Calculated properties

Calculations on Pt3Cu2 in R-3m (at 8 GPa) with r2SCAN+rVV10 yield an atomic volume of 13.4 Å3/atom.
As measured, LaTaO4 (Cmc21) has a volume of 13.63 Å³/atom (diffraction). With PBEsol, we obtain for LaTaO4 in I41/amd an atomic volume of 16.3 Å3/atom.
With CHGNet 0.3.0 (machine-learned potential), we obtain for CsNdS₂ in P6₃/mmc, #194 an atomic volume of 31.8 Å3/atom.
With SevenNet-l3i5 (machine-learned potential), we obtain for Co₂RhNi₃Sc₆ in Immm, #71 an atomic volume of 15.8 Å3/atom.
With HISS, we obtain for TaWCoRu₅ in Immm, #71 an atomic volume of 13.5 Å3/atom.
Calculations on ZrPdSi in F4̄3m, #216 with PET-OMAD-S (machine-learned potential) yield an atomic volume of 18.3 Å3/atom.
Calculations on Fr₂RbBiF₆ in Fm3̄m, #225 with HSE12 yield an atomic volume of 24.4 Å3/atom.
Calculations on CaRhAl₅ in P4/mmm, #123 with r2SCAN yield an atomic volume of 18.1 Å3/atom.
With HSE06, we obtain for Tl₂ZrBr₅I in I4mm, #107 an atomic volume of 38.0 Å3/atom.
With LDA, we obtain for GaAl3P3Sb in Cm an atomic volume of 21.8 Å3/atom.
Calculations on Mg₂YZn₃ in P4/mmm, #123 with r2SCAN+SOC yield an atomic volume of 18.9 Å3/atom.
Calculations on ordered In₀.₅Ga₀.₅As in Cm, #8 with MACE-MPA-0 (machine-learned potential) yield an atomic volume of 26.8 Å3/atom.
Calculations on Ag2CdGeS2Se2 in Fmm2 with PET-OMAD-S (machine-learned potential) yield an atomic volume of 23.9 Å3/atom.
Calculations on In₃Ga₂AlP₂As₄ in P1, #1 with LDA yield an atomic volume of 23.8 Å3/atom.
With HSE12s, we obtain for V₂Pd in Fmmm, #69 an atomic volume of 13.5 Å3/atom.
Calculations on Ga₄Al₂N₄SbP in Cm, #8 with r2SCAN yield an atomic volume of 14.6 Å3/atom.
Calculations on Li₂RhIn in F4̄3m, #216 with HSE06 yield an atomic volume of 15.3 Å3/atom.
In the lab, Ag2CO3 (P21/m) at ambient pressure shows a volume of 12.57 Å³/atom (diffraction). Calculations on Ag2CO3 in P21/m (at 8 GPa) with LDA yield an atomic volume of 10.6 Å3/atom.
Calculations on Sr₃SSe₂ in Immm, #71 with HISS yield an atomic volume of 29.5 Å3/atom.
Calculations on Ga2AlP2As in I-4m2 with PET-OMat-S (machine-learned potential) yield an atomic volume of 21.8 Å3/atom.
Calculations on SnGe₂ in Pnnm, #58 with r2SCAN+rVV10 yield an atomic volume of 23.0 Å3/atom.
With r2SCAN, we obtain for BaPdZnIn in R3m, #160 an atomic volume of 26.9 Å3/atom.
Calculations on ordered In₀.₂₅Ga₀.₇₅Sb in P4̄3m, #215 with PBEsol0 yield an atomic volume of 29.3 Å3/atom.
Calculations on NbCo₂Cu in Fm3̄m, #225 ((001) plane strained biaxially by -0.75%) with SCAN yield an atomic volume of 12.0 Å3/atom.
With SevenNet-0 (machine-learned potential), we obtain for K2ThSnS4 in P2/m an atomic volume of 28.8 Å3/atom.
Calculations on ZrSn2S3Se3 in P3m1 with rVV10 yield an atomic volume of 25.2 Å3/atom.
With vdW-DF3-opt1, we obtain for Pd₂AuZn₃ in P4/mmm, #123 ((001) plane strained biaxially by +0.5%) an atomic volume of 14.4 Å3/atom.
Calculations on AlVO4 in F-43m (+1% biaxial strain in the (001) plane) with HSE06 yield an atomic volume of 20.8 Å3/atom.
Calculations on Ca₃SnS₄ in P4/mmm, #123 with LDA yield an atomic volume of 22.3 Å3/atom.
Calculations on ZnGa₂ in Fm3̄m, #225 with r2SCAN yield an atomic volume of 17.9 Å3/atom.
Calculations on Zr2RhGe in P21/m with HSEsol yield an atomic volume of 18.3 Å3/atom.
Measurements on BaO2 (I4/mmm) find a volume of 16.52 Å³/atom (diffraction). With r2SCAN, we obtain for BaO2 in Immm an atomic volume of 18.3 Å3/atom.